Compound  Space group  System  Method  Result  experiment
As4Se3  R-3m  -  r2SCAN+D3(BJ)  lattice parameter a 3.744 Å; lattice parameter c 39.61 Å  -
La2AgP2O  C2/m  Hg replacing Ag, sublattice concentration 1/6  r2SCAN  lattice parameter a 15.27 Å; b-axis length 4.340 Å; lattice parameter c 10.21 Å; mean dopant–neighbour distance over the 3 closest atoms 2.533 Å; ΔV_atom/V_atom 0.390 %  -
VGa3  I4/mmm  -  r2SCAN  lattice parameter a 3.698 Å; lattice parameter c 8.411 Å; mass density 7.508 g/cm³; average distance from each atom to its closest neighbor 2.615 Å; minimum distance between any two atoms 2.615 Å  -
L12 Ni3Fe  Pm-3m  -  PBEsol  lattice parameter a 3.488 Å  a = 3.555 Å (L1_2)
Pt5Pd2Zn  I4/mmm  -  r2SCAN  lattice parameter a 3.896 Å; lattice parameter c 15.71 Å  -
ordered Sn0.75Ge0.25O2  Pmmm  F replacing O (site 4 of 4), sublattice concentration 1/16  r2SCAN  lattice parameter a 3.175 Å; b-axis length 6.620 Å; lattice parameter c 6.762 Å; mean dopant–neighbour distance over the 3 closest atoms 2.142 Å; ΔV_atom/V_atom 3.234 %  -
eulytine (bismuth orthosilicate)  -  S replacing O, sublattice concentration 1/24  HSE06  lattice parameter a 10.49 Å; mean separation between the doped site and its nearest neighbour (NN) 2.104 Å; ΔV_atom/V_atom 3.751 %  -
BaCo2Ge2  I4/mmm  -  PBEsol  lattice parameter a 3.962 Å; lattice parameter c 11.98 Å; mass density 7.074 g/cm³; average distance from each atom to its closest neighbor 2.509 Å; minimum distance between any two atoms 2.300 Å  a = 4.086, c = 11.779 Å (X-ray diffraction)
ordered HfS1.5Se0.5  Pm  -  r2SCAN+D3(BJ)  lattice parameter a 5.986 Å; b-axis length 3.661 Å; lattice parameter c 6.334 Å  -
Y8CGe3Te4  R-3m  -  r2SCAN  lattice parameter a 8.312 Å; lattice parameter c 21.20 Å  -
Ag2In2SSe3  C2  Cd replacing In, sublattice concentration 1/8  r2SCAN  lattice parameter a 13.23 Å; b-axis length 6.086 Å; lattice parameter c 6.015 Å; mean dopant–neighbour distance over the 4 closest atoms 2.614 Å; ΔV_atom/V_atom -0.270 %  -
L21 MnCo2Al  -  Cu replacing Co, sublattice concentration 1/16  PBEsol  lattice parameter a 5.644 Å; mean dopant–neighbour distance over the 8 closest atoms 2.482 Å; ΔV_atom/V_atom 1.033 %  -